DFT results

Task: estimate the hybrid DFT (HSE06) result for monoclinic Ag1 Bi1 Cu2 I6 (C2).
Answer: calculated E_g (direct) 2.33 eV
When Ag1 Bi1 Cu2 I6 (trigonal, cation-disordered, R-3m) is measured, the band gap is 2.06 eV (film, optical absorption).

Task: estimate the HSE06+D3 result for monoclinic Na1 Sb1 Se1 Te1 (Cc).
Answer: calculated E_g (direct) 0.41 eV, ρ 5.26 g/cm3 and energy above the convex hull of competing phases 14 meV/atom

Task: estimate the DFT (r2SCAN) result for RbKIF2 (I4/mmm).
Answer: calculated E_g (direct) 1.70 eV

Q: What does hybrid DFT (HSE06) give for tetragonal Al1 Na1 S2 (I-42d)?
A: The calculated E_g (direct) is 4.77 eV.

Q: What does hybrid DFT (HSE06) give for monoclinic I6 Sr1 Th2 (C2/m)?
A: The calculated E_g (direct) is 0.88 eV.

Q: What does hybrid DFT (HSE06) give for K3LuBr6 (P-31c)?
A: The calculated E_g (direct) is 5.87 eV.

Q: What does hybrid DFT (HSE06) give for monoclinic Ag1 P1 S3 (C2/m)?
A: The calculated E_g (direct) is 2.67 eV.

Task: estimate the hybrid DFT (HSE06) result for orthorhombic ordered Sr0.2Ca0.8O (Immm).
Answer: calculated E_g (direct) 5.20 eV, ρ 3.76 g/cm3 and energy above the convex hull of competing phases 21 meV/atom

Q: What does hybrid DFT (HSE06) give for BeZnB4C4 (Pm)?
A: The calculated E_g (direct) is 1.84 eV.

Task: estimate the DFT (r2SCAN) result for LaNiH7 (P63/mmc).
Answer: calculated E_g (direct) 0.84 eV

Q: What does hybrid DFT (HSE06) give for CsLiPb2 (Fd-3m)?
A: The calculated E_g (direct) is 0.68 eV.

Task: estimate the r2SCANh result for tetragonal Bi2 La2 Pd1 Pt1 (I-42d).
Answer: calculated E_g (direct) 0.42 eV and ρ 10.02 g/cm3

Q: What does hybrid DFT (HSE06) give for YSiTe3 (R-3)?
A: The calculated E_g (direct) is 1.83 eV.

Task: estimate the r2SCAN+rVV10 result for Eu2PO3N (P-1).
Answer: calculated E_g (direct) 0.57 eV

Q: What does hybrid DFT (HSE06) give for rhombohedral C1 Ca1 O3 (R32)?
A: The calculated E_g (direct) is 7.35 eV, the ρ is 2.65 g/cm3 and the energy above the convex hull of competing phases is 21 meV/atom.
In experiments on C1 Ca1 O3 (calcite, R-3c), the density is 2.71 g/cm³ (298 K).

Q: What does hybrid DFT (HSE06) give for orthorhombic I2 Nb1 Te2 Zr1 (Imm2)?
A: The calculated E_g (direct) is 1.11 eV.

Task: estimate the hybrid DFT (HSE06) result for Ti5Se4S2Cl8 (P3).
Answer: calculated E_g (direct) 0.77 eV

Q: What does r2SCAN0 give for cubic F6 Na1 Ta1 (Fm-3m)?
A: The calculated E_g (direct) is 10.05 eV, the ρ is 3.66 g/cm3 and the energy above the convex hull of competing phases is -72 meV/atom.

Task: estimate the r2SCAN+U result for monoclinic Mn5 O8 (C2/m).
Answer: calculated E_g (direct) 1.53 eV

Q: What does r2SCAN+U give for triclinic Mo1 O8 P2 (P1)?
A: The calculated E_g (direct) is 2.24 eV.

Q: What does PBE0 give for tetragonal Be2 F8 Th1 (I-4)?
A: The calculated E_g (direct) is 10.27 eV, the ρ is 4.85 g/cm3 and the energy above the convex hull of competing phases is 64 meV/atom.

Task: estimate the DFT (r2SCAN) result for orthorhombic Br6 Cd1 K2 Mg1 (Pmn2_1).
Answer: calculated E_g (direct) 3.85 eV

Task: estimate the r2SCAN+rVV10 result for orthorhombic F1 O2 V1 (Cmcm).
Answer: calculated E_g (direct) 1.95 eV

Q: What does r2SCAN+U+rVV10 give for orthorhombic Al2 H3 O6 V1 (P2_12_12_1)?
A: The calculated E_g (direct) is 1.95 eV.